V5Ru in Cmmm by r2SCAN+SOC => calculated band gap 0.00 eV
Sr2AlBiO6 in I4/m by DFT-HSE06 => mean electron mass 0.34 electron masses
Cu2CdTiS4 in I-42m by AM05 (remark: without LO-TO splitting) => top optical phonon 414 cm⁻¹
CdI2-type germanium diiodide, +1.5% (0001) biaxial strain, out-of-plane dimension fixed by DFT (LDA) => lowest optical phonon at the zone centre (negative if imaginary) 80.70 cm⁻¹
PtS2O8 in C2/m by evGW0@r2SCAN => calculated band gap 5.19 eV
Lu4Ir2AgAuC2 in I4/mmm, under +3.38% shear between [100] and [001] by DFT-r2SCAN => lowest optical phonon at the zone centre (negative if imaginary) -29.35 cm⁻¹
defect chalcopyrite CdIn2Te4 in I-4 by PET-MAD-S 1.6 (machine-learned potential) => volume 36.2 Å³ per atom [observed: volume 34.10 Å³/atom (diffraction)]
CuGaI4 in I-4, at 2 GPa by ωB97X => volume 34.2 Å³ per atom [observed: CuGaI4 (I-4) at ambient pressure: volume 35.91 Å³/atom (diffraction)]
SrAuP in P-6m2 by DFT-HSE06 => elastic constant C13 30.29 GPa, elastic constant C33 100.6 GPa, elastic constant C44 29.52 GPa, Poisson's ratio (Hill average) 0.267, longitudinal speed of sound in a polycrystal 3.998 km/s, transverse speed of sound in a polycrystal 2.255 km/s
cobalt monogermanide in Pnma, biaxially strained by -3% in the (010) plane by DFT-HSE06 => volume 12.5 Å³ per atom
Ca2CoPtN2 in Pmmm by DFT-r2SCAN => lattice constant a 3.490 Å, lattice constant b 3.776 Å, lattice constant c 7.085 Å, density 6.441 g/cm³, mean distance to the nearest neighbour 2.056 Å, mean distance from Pt to its 2 nearest neighbours 1.888 Å
MgPbF6 in Fm-3m by DFT-PBEsol => energy of formation -2.52 eV per atom
RbKAuBi in P2_1/m by BEEF-vdW => elastic Debye temperature 100.3 K
LuRuSn in P4/nmm, in the unit cell of LaRuSn by DFT-r2SCAN => mean distance to the nearest neighbour 2.827 Å, mean distance from the Lu site to its 10 nearest neighbours 3.190 Å
PbSiO4 in C222_1 by WC => calculated band gap 1.45 eV
Bi2InSbTe6 in Cm by B3LYP => calculated smallest direct gap 1.221 eV